DFT results

Lu2IrCo (P4/mmm, No. 123)
functional: GGA-PBEsol
volume: 17.5 Å³ per atom

HfSe3 (hafnium triselenide) (P2_1/m, No. 11)
functional: rev-vdW-DF2
volume: 23.4 Å³ per atom

FeSn2 (Fddd), spins alternating (001) planes
functional: HSE
volume: 20.5 Å³ per atom
experimental value: FeSn2 (I4/mcm): volume = 18.97 Å³/atom (diffraction)

La2Ir3RhGe4 (P-4m2), at 20 GPa
functional: GGA-PBEsol
volume: 16.6 Å³ per atom

Ba2CrNbO6 (Fm-3m, No. 225), uniaxial [111] strain of +0.8%
functional: PET-OMat-S (machine-learned potential)
remark: not the ground state
volume: 13.7 Å³ per atom

CdHg2ZnS4 (P3m1, No. 156)
functional: SevenNet-l3i5 (machine-learned potential)
volume: 25.1 Å³ per atom

Sr2CdGeN (P21/m)
functional: r²SCAN+D3(BJ)
volume: 24.5 Å³ per atom

Li8Sn (I4/mmm)
functional: GGA-PBEsol
volume: 18.8 Å³ per atom

YInCl6 (C2/c)
functional: MACE-MPA-0+D3(BJ) (machine-learned potential)
volume: 28.6 Å³ per atom

Cs2Na2HgSb2 (R-3m, No. 166)
functional: GGA-PBEsol
volume: 43.5 Å³ per atom

Al3S4 (C2/m, No. 12)
functional: rVV10
volume: 18.2 Å³ per atom

Ga3AlPSb3 (R3m, No. 160), -0.5% equibiaxial strain in (0001)
functional: r²SCAN
volume: 26.6 Å³ per atom